Computed values

PBEsol gives Cu2CoMnO4 [I-4m2] an average volume per atom of 9 Å³ per atom.
PBEsol gives HgAs2O6 [P-31m] a G_VRH of 42.10 GPa, a Young's modulus E in the Hill approximation of 114.7 GPa, an elastic stiffness constant C11 of 298.9 GPa, an elastic stiffness constant C12 of 145.8 GPa and an elastic stiffness constant C13 of 77.15 GPa.
RPBE predicts that bcc Ta ((001) in-plane biaxial strain of +1.5%) has an average volume per atom of 19 Å³ per atom. Measurements on unstrained Ta (Im-3m) find a volume of 18.01 Å³/atom (diffraction).
PET-OMat-S (machine-learned potential) predicts that Ni2AlGe [Fm-3m] has a G_VRH of 38.87 GPa, a Young's modulus E in the Hill approximation of 107.3 GPa, an elastic stiffness constant C11 of 173.8 GPa, an elastic stiffness constant C12 of 138.3 GPa, an elastic stiffness constant C44 of 65.18 GPa and a Poisson's ratio νH in the Hill approximation of 0.381.
LAK gives strontium titanium niobium oxide (Sr2TiNbO6) [Fm-3m] a density of electronic states g(E) within roughly 0.2 eV on either side of the Fermi level of 0.214 states/eV per atom.
rev-vdW-DF2 gives Ag4Cu3Al3 [Amm2] (at 10 GPa) a density of electronic states g(E) within roughly 0.2 eV on either side of the Fermi level of 0.252 states/eV per atom.
PBE predicts that titanium cobalt silicide (TiCoSi) [P-62m] has a cell parameter a of 6.023 Å, a cell length c of 3.712 Å, a density ρ of 5.762 g/cc, a ⟨dNN⟩ of 2.414 Å, a minimum distance from Ti to its nearest neighbors of 2.574 Å and a longest Ti–neighbour distance in the first coordination sphere of 3.088 Å.
PBE gives In6PAs4Sb [Pm] ((001) in-plane biaxial strain of -2%) an elastic strain energy of 7.903 meV/atom and an average in-plane normal stress (+ tensile, − compressive) of -2.163 GPa.
LAK gives yttrium chromium oxide (YCrO3) [Pnma] (nonmagnetic calculation) (remark: doubtful: it includes the strain energy of another functional's geometry) an energy referenced to the state obtained from a ferromagnetic (FM) initial guess of 2560 meV per Cr atom.
PBEsol gives hcp Sc [P63/mmc] a minimum optical phonon frequency ω_min at the Γ point (imaginary modes negative) of 135.7 1/cm.
PBE+U predicts that GdPtZn [Pnma] has an average volume per atom of 20 Å³ per atom.
revPBE gives lanthanum yttrium lutetium oxide (LaYLu2O6) [Pm] (+2% [100] uniaxial strain, lateral dimensions fixed) a calculated bandgap energy of 3.6 eV.
PBE predicts that Ge3Si3N8 [R3] (+1.5% uniaxial strain along [0001]) has a mean transverse strain ε_trans of -0.284 %.
r2SCAN gives Sn5GeSi2 [Cm] a mean first-shell distance ⟨R⟩ for the Sn site of 2.699 Å.
GW (G0W0@PBE) predicts that hafnium zirconium oxide (HfZrO4) [P-4m2] ((001) in-plane biaxial strain of +2.4%, no out-of-plane cell relaxation) has a calculated bandgap energy of 5.4 eV.
r2SCAN gives ruthenium palladium nickel silicide (Ru4PdNi3Si4) [Pm] (uniaxial strain ε = -1% along [010]) an average volume per atom of 12 Å³ per atom.
PET-OMAD-S (machine-learned potential) gives w-BN [P63mc] (+2.25% [1-100]/[11-20] shear strain) a minimum optical phonon frequency ω_min at the Γ point (imaginary modes negative) of 442.5 1/cm.
GFN1-xTB (tight binding) gives tin silicide (Sn3Si7) [R3m] a B0 of 70 GPa.
r2SCAN+D3(BJ) predicts that Ga4Te2SeS [P3m1] has a calculated direct gap Eg,dir of 0.777 eV.
PBEsol predicts that intermetallic Ti3Zn [Pm-3m] (lattice fixed to that of Ti3Au) has a Poisson's ratio νH in the Hill approximation of 0.281, a polycrystalline longitudinal sound velocity of 5.640 km s⁻¹, a transverse acoustic velocity vT in polycrystalline form of 3.115 km s⁻¹ and a ΘD (elastic) of 408.1 K.
PBEsol gives In2CTe [R3m] (+2% biaxial strain in the (0001) plane, other dimensions held) a density of electronic states g(E) within roughly 0.2 eV on either side of the Fermi level of 0.018 states/eV per atom, an elastic strain energy of 8.269 meV/atom and an average in-plane normal stress (+ tensile, − compressive) of 2.669 GPa.
PBE gives L12 ScAl3 (under 4 GPa) an average volume per atom of 17 Å³ per atom.
PBEsol predicts that CsCl-type CsBr [Pm-3m] (+1.2% biaxial strain in the (110) plane) (remark: without LO-TO splitting) has an ω_max(Γ) of 70 1/cm. Experiment gives unstrained CsBr (Pm-3m) a highest zone-centre phonon of 76.39 cm⁻¹ (measured phonon dispersion).
PBE gives WTiCAl [R3m] a minimum optical phonon frequency ω_min at the Γ point (imaginary modes negative) of 150.1 1/cm.